Computed values

* Ge2Te5 (C2/m): PET-MAD-S 1.6 (machine-learned potential) Hill shear modulus 9.47 GPa, Hill Young's modulus EH 23.86 GPa, Poisson's ratio (Voigt–Reuss–Hill average) 0.260, vL (polycrystal) 2.296 km s⁻¹, transverse elastic wave velocity in the polycrystal 1.307 km s⁻¹, ΘD (elastic) 134.1 K
* zinc-blende SrO: AM05 Hill shear modulus 15.32 GPa, Hill Young's modulus EH 42.52 GPa, ΔE relative to the B1 phase 151.9 meV atom⁻¹, transverse elastic wave velocity in the polycrystal 1.958 km s⁻¹, ΘD (elastic) 236.8 K; vs measured: SrO (cubic, Fm-3m): shear modulus = 59 GPa (293 K, polycrystal average from single-crystal data), Young's modulus = 143 GPa (polycrystal, 293 K); SrO (rock salt, Fm-3m): transverse speed of sound = 3.423 km/s (single crystal, 298 K, Hill average from single-crystal constants, ultrasonic pulse), Debye temperature = 438.1 K (298 K, from elastic constants, Hill average of single-crystal elastic constants, ultrasonic pulse)
* MgHgTe2 (C2/c): MACE-MPA-0+D3(BJ) (machine-learned potential) Hill shear modulus 6.40 GPa, Hill Young's modulus EH 16.71 GPa, Poisson's ratio (Voigt–Reuss–Hill average) 0.306, vL (polycrystal) 1.846 km s⁻¹, transverse elastic wave velocity in the polycrystal 0.975 km s⁻¹, ΘD (elastic) 104.9 K
* TaCo7 (#225): PET-OMat-S (machine-learned potential) Hill shear modulus 86.86 GPa, Hill Young's modulus EH 224.1 GPa, elastic stiffness c11 237.9 GPa, elastic stiffness c12 147.5 GPa, elastic stiffness c44 134.2 GPa, Poisson's ratio (Voigt–Reuss–Hill average) 0.290
* V2MnAl (#131): PET-OMat-S (machine-learned potential) Hill shear modulus 69.38 GPa, Hill Young's modulus EH 181.9 GPa, elastic stiffness c11 250.4 GPa, elastic stiffness c12 122.5 GPa, elastic stiffness c13 95.38 GPa, elastic stiffness c33 319.9 GPa
* Au3Cu (#194): EAM (force field) Hill shear modulus 16.07 GPa, Hill Young's modulus EH 46.92 GPa, energy per atom referenced to the Pm-3m structure 1.24 meV atom⁻¹, Poisson's ratio (Voigt–Reuss–Hill average) 0.460, vL (polycrystal) 3.480 km s⁻¹, transverse elastic wave velocity in the polycrystal 0.950 km s⁻¹
* RbLi2YCl6 (#148), on the lattice of RbLi2BiCl6: PBEsol Hill shear modulus 7.39 GPa, Hill Young's modulus EH 18.78 GPa, elastic stiffness c11 30.51 GPa, elastic stiffness c12 9.47 GPa, elastic stiffness c13 6.11 GPa
* SmMn2Sn2 (I4/mmm): SevenNet-0 (machine-learned potential) (remark: not the ground state) Hill shear modulus 14.79 GPa, Hill Young's modulus EH 41.07 GPa, elastic stiffness c11 76.04 GPa, elastic stiffness c12 53.92 GPa, elastic stiffness c13 50.75 GPa, elastic stiffness c33 91.10 GPa
* Hf3GeO8 (I-42m), on the lattice of Hf3SiO8: r²SCAN Hill shear modulus 66.38 GPa, Hill Young's modulus EH 183.1 GPa, elastic stiffness c11 441.2 GPa, elastic stiffness c12 234.2 GPa, elastic stiffness c13 141.1 GPa
* antiperovskite Y3TlC: PBEsol Hill shear modulus 68.79 GPa, Hill Young's modulus EH 162.3 GPa, elastic stiffness c11 186.2 GPa, elastic stiffness c12 33.70 GPa, elastic stiffness c44 64.23 GPa, Poisson's ratio (Voigt–Reuss–Hill average) 0.180
* Fe6CGe2 (P-62m): MACE-MPA-0 (machine-learned potential) Hill shear modulus 68.71 GPa, Hill Young's modulus EH 180.9 GPa, elastic stiffness c11 243.5 GPa, elastic stiffness c12 132.8 GPa, elastic stiffness c13 126.1 GPa, elastic stiffness c33 222.2 GPa
* SnZrBr6 (#12): r2SCAN+D3(BJ) Hill shear modulus 10.00 GPa, Hill Young's modulus EH 25.42 GPa, Poisson's ratio (Voigt–Reuss–Hill average) 0.271
* TaP (#109): PET-OMat-S (machine-learned potential) Hill shear modulus 116.5 GPa, Hill Young's modulus EH 294.5 GPa, elastic stiffness c11 345.2 GPa, elastic stiffness c12 164.8 GPa, elastic stiffness c13 138.9 GPa, elastic stiffness c33 299.2 GPa
* Au7Cu2 (#162): EAM (force field) Hill shear modulus 33.90 GPa, Hill Young's modulus EH 95.07 GPa, elastic stiffness c11 219.2 GPa, elastic stiffness c12 140.4 GPa, elastic stiffness c13 127.2 GPa, elastic stiffness c33 232.5 GPa
* MnFe3Co (#107): MEAM (force field) Hill shear modulus 79.41 GPa, Hill Young's modulus EH 207.3 GPa, elastic stiffness c11 226.1 GPa, elastic stiffness c12 153.4 GPa, elastic stiffness c13 148.6 GPa, elastic stiffness c33 241.4 GPa
* InAl3N2P2 (P3m1): PET-OMat-S (machine-learned potential) Hill shear modulus 45.54 GPa, Hill Young's modulus EH 117.9 GPa, elastic stiffness c11 139.3 GPa, elastic stiffness c12 52.07 GPa, elastic stiffness c13 69.11 GPa, elastic stiffness c33 231.1 GPa
* Zr3Ni4 (#139): EAM (force field) (remark: doubtful: it relaxed to a cell whose proportions differ from the given one's by over 8%) Hill shear modulus 50.29 GPa, Hill Young's modulus EH 133.5 GPa, elastic stiffness c11 163.1 GPa, elastic stiffness c12 115.0 GPa, elastic stiffness c13 107.2 GPa, elastic stiffness c33 176.6 GPa
* VPd3 (#194): PBEsol Hill shear modulus 76.34 GPa, Hill Young's modulus EH 204.8 GPa, elastic stiffness c11 343.2 GPa, elastic stiffness c12 155.5 GPa, elastic stiffness c13 142.0 GPa, elastic stiffness c33 368.6 GPa; vs measured: VPd3 (I4/mmm): shear modulus = 75.5 GPa (ultrasonic sound velocities at 10 MHz)
* Nb2Ti3N5 (#187): PET-OMat-S (machine-learned potential) Hill shear modulus 179.8 GPa, Hill Young's modulus EH 443.0 GPa, elastic stiffness c11 521.7 GPa, elastic stiffness c12 143.6 GPa, elastic stiffness c13 116.8 GPa, elastic stiffness c33 691.3 GPa
* NiAs-type AlAs (#194): MACE-MPA-0 (machine-learned potential) Hill shear modulus 34.79 GPa, Hill Young's modulus EH 91.33 GPa, elastic stiffness c11 118.9 GPa, elastic stiffness c12 57.58 GPa, elastic stiffness c13 58.39 GPa, elastic stiffness c33 148.6 GPa; vs measured: AlAs (F-43m): shear modulus = 42.4 GPa, Young's modulus = 116 GPa
* KRb5Ag2Br4 (#12): r²SCAN Hill shear modulus 6.00 GPa, Hill Young's modulus EH 15.37 GPa, Poisson's ratio (Voigt–Reuss–Hill average) 0.280, vL (polycrystal) 2.452 km s⁻¹, transverse elastic wave velocity in the polycrystal 1.355 km s⁻¹
* Ru4Ni2Pd3 (#71): MACE-MPA-0 (machine-learned potential) Hill shear modulus 94.29 GPa, Hill Young's modulus EH 245.1 GPa, Poisson's ratio (Voigt–Reuss–Hill average) 0.300, vL (polycrystal) 5.408 km s⁻¹, transverse elastic wave velocity in the polycrystal 2.892 km s⁻¹, ΘD (elastic) 401.3 K
* LaSc6InN8 (#12): PET-OMat-S+D3(BJ) (machine-learned potential) Hill shear modulus 114.1 GPa, Hill Young's modulus EH 282.2 GPa, Poisson's ratio (Voigt–Reuss–Hill average) 0.237, vL (polycrystal) 7.876 km s⁻¹, transverse elastic wave velocity in the polycrystal 4.624 km s⁻¹, ΘD (elastic) 660.0 K
* C6H9BF3NO (#14): SevenNet-l3i5+D3(BJ) (machine-learned potential) Hill shear modulus 6.65 GPa, Hill Young's modulus EH 16.89 GPa, Poisson's ratio (Voigt–Reuss–Hill average) 0.271